Calculated properties

formula & space group & case & method & remark & result & expt. \\
\hline
orthorhombic Hg$_{2}$Be$_{2}$STe$_{3}$ & Pmm2 & - & DSH & - & calculated widest band gap in the vicinity of the Fermi level 1.102 eV; calculated E$_{LUMO}$ − E$_{HOMO}$ 1.102 eV & - \\
monoclinic CoPb$_{2}$TeO$_{6}$ & C2/m & substitutional Ga impurity at the Co site (GaCo), 1 of 4 replaced & r2SCAN0 & doubtful: the moment doesn't fit the electron count, so bands are partly filled on this k-mesh & calculated widest band gap in the vicinity of the Fermi level 2.421 eV; calculated E$_{LUMO}$ − E$_{HOMO}$ 0.000 eV; total magnetization of the cell 8.5 Bohr magnetons; highest spin magnetic moment among all atomic sites 2.735 Bohr magnetons & - \\
orthorhombic ordered Cd$_{0.25}$Zn$_{0.75}$Se & Pmm2 & substitutional Li impurity at the Zn site (LiZn) (site 2 of 2), 1 of 12 replaced & r2SCAN+D3(BJ) & - & calculated widest band gap in the vicinity of the Fermi level 1.764 eV; calculated E$_{LUMO}$ − E$_{HOMO}$ 0.000 eV & Cd0.25Zn0.75Se (alloy, F-43m): band gap 2.46 eV (film, 15 K, photoluminescence) \\
monoclinic Mo$_{3}$S$_{2}$SeTe$_{3}$ & Cm & substitutional In impurity at the Mo site (InMo) (next to 1 S, 2 Se and 3 Te), 1 of 15 replaced & AK13 & - & calculated widest band gap in the vicinity of the Fermi level 0.438 eV; calculated E$_{LUMO}$ − E$_{HOMO}$ 0.438 eV & - \\
orthorhombic AlY$_{3}$O$_{6}$ & Cmc2$_{1}$ & substitutional Co impurity at the Al site (CoAl), 1 of 4 replaced & HSE06 & - & calculated widest band gap in the vicinity of the Fermi level 3.413 eV; calculated E$_{LUMO}$ − E$_{HOMO}$ 3.413 eV; total magnetization of the cell 4 Bohr magnetons; highest spin magnetic moment among all atomic sites 2.959 Bohr magnetons & - \\
Na2AcYS4 & P2/m & As substituting for S (next to 2 Ac, 3 Na and 1 Y), 1 in 16 & DD-r2SCANH & doubtful & calculated widest band gap in the vicinity of the Fermi level 1.559 eV & - \\
rhombohedral Pb$_{3}$MgS$_{3}$Se & R3m & - & MS0 & - & calculated widest band gap in the vicinity of the Fermi level 0.521 eV; calculated E$_{LUMO}$ − E$_{HOMO}$ 0.521 eV & - \\
double perovskite La$_{2}$MgGeO$_{6}$ & - & substitutional As impurity at the O site (AsO), 1 of 18 replaced & HSE06 & - & calculated widest band gap in the vicinity of the Fermi level 1.544 eV; calculated E$_{LUMO}$ − E$_{HOMO}$ 0.000 eV & - \\